crystal, symmetry, case, method, result, observed
marcasite-type RuP2, Pnnm, (101) surface, r2SCAN+rVV10, vacuum work function 5.03 eV, -
CaYGa2, Pmmn, -, DFT (PBE), net magnetization 0.00 μ_B/atom, -
CuZn3Te4, P63mc, -, DFT (PBE), density ρ 5.62 g/cc; ΔE vs. competing phases 43 meV per atom; cohesion energy 2.39 eV per atom; DOS at EF 0.42 per eV per atom, -
C14 ZrAl2, P63/mmc, -, r2SCAN meta-GGA, mean atomic volume 17.6 Å^3/atom, -
AgNiNb2Se6, R3m, neutral Vac_Se center, r2SCAN+rVV10, change in total supercell magnetisation on introducing a vacancy 0.00 μB, -
La3Sn, Pm-3m, (111) surface plane, DFT (PBE), vacuum work function 3.07 eV, -
LiSr2Cu3Se4, P21/m, -, r2SCAN+rVV10, E_f -1.20 eV per atom, -
"ZnTe, doped with 10^20.5 cm⁻³ Li, grown at 1000 °C with anion share 1", -, -, VASP (PBEsol with hybrid band edges), log₁₀ of the hole density in cm⁻³ 18.92; base-10 logarithm of the equilibrium solubility in cm⁻³ 21.08; dopant chemical potential relative to saturation -0.0914 eV, -
UIn5, Cmmm, -, r2SCAN meta-GGA, mean atomic volume 25.4 Å^3/atom, -
Rb6PtTe, Amm2, -, rev-vdW-DF2, calculated band gap 0.00 eV, -
PbHg2Cl8, C2/m, -, HSE06+D3, calculated band gap 2.31 eV, -
SiF6-pillared Zn(pyrazine)2 framework at a strain of −0.25%, -, -, r2SCAN-D4 geometry with van der Waals radii, largest free sphere diameter Df 3.41 Å, -
NaSrBi2O6, Pmc21, -, r2SCAN meta-GGA, density ρ 7.23 g/cc; cohesion energy 4.08 eV per atom; DOS at EF 0.118 per eV per atom, -
BaSi2 (barium disilicide), Cmmm, -, DFT (PBE), net magnetization 0.00 μ_B/atom, -
PbMo6Se8, R-3, -, r2SCAN+rVV10, density ρ 7.40 g/cc; ΔE vs. competing phases 8 meV per atom; cohesion energy 4.66 eV per atom; DOS at EF 0.45 per eV per atom, "Pb0.5Mo3Se4 (alloy, rhombohedral, R-3): density 7.42 g/cm³ (directly measured density)"
SnGeO3, P21/c, -, HSE06+D3, net magnetization 0.00 μ_B/atom, -
Cs2YbI2Br2, I4/mmm, -, r2SCAN+rVV10, density ρ 4.69 g/cc; ΔE vs. competing phases -16 meV per atom; cohesion energy 3.37 eV per atom, -
α2-trititanium aluminide, -, -, r2SCAN meta-GGA, mean atomic volume 16.6 Å^3/atom, "volume 16.72 Å³/atom (300 K, diffraction)"
LaNi3Zn2, P6/mmm, (10-10) surface plane, PET-MAD, "ETS for NH3 dissociation (relaxed and evaluated with an ML potential) -0.42 eV; adsorption energy of intact NH3 from a machine-learned potential, with geometries optimized by the same potential -0.77 eV; E_ads(dissociated NH3, adjacent fragments, MLIP//MLIP) -2.42 eV", -
Ti3As2S6, R-3m, (0001) surface plane, r2SCAN+rVV10, surface energy γ 0.16 J/m^2, -
BaHgO2, R-3m, -, HSE06 hybrid DFT, calculated direct gap Eg^dir 3.99 eV, -
Tl primary knock-on atom in GaAs strained by +2.5%, -, -, VASP (LDA), minimum electron kinetic energy for displacement (E_min) 606 keV; FP formation energy 4.88 eV; return barrier 0.127 eV; pair relaxation volume 1.11 Å3, -
Cd2P2O7 (cadmium pyrophosphate), C2/m, -, r2SCAN+D4, density ρ 4.87 g/cc, Cd2P2O7 (P-1): density 4.965 g/cm³
K3Br2Cl, P-3m1, -, HSE06 hybrid DFT, calculated band gap 5.70 eV, -